Crystal	Space group	lab value	Theory	Result
trigonal MgAl$_{2}$As$_{2}$Se$_{2}$S$_{2}$	P$\bar{3}$m1, no. 164	-	HSE06	calculated smallest direct gap 1.62 eV
Na2C2	I41/acd	volume 18.01 Å³/atom (diffraction)	r2SCAN	mean atomic volume 17.7 Å3/atom
orthorhombic SrPtGe	Pnma, no. 62	-	r²SCAN, from the optical spectrum	Drude plasma frequency 3.51 eV
rhombohedral MgInCl$_{3}$	R$\bar{3}$, no. 148	-	vdW-DF3-opt2	net spin moment 0.00 μB/atom
BaRhSn2Sb	I4mm	-	phonons alone in r²SCAN, at 300 K	electron MFP at 300 K from r²SCAN 10.2 nm
tetragonal Sc$_{2}$Co$_{2}$In	P4/mbm, no. 127	-	r2SCAN	mean atomic volume 17.4 Å3/atom
orthorhombic SrIn$_{4}$	Imma, no. 74	-	r²SCAN, for the best-conducting or the mean polarisation	lowest plasmon energy for the most conductive or the average polarisation 11.13 eV
cubic rubidium cadmium fluoride	-	-	r2SCAN	mean atomic volume 17.2 Å3/atom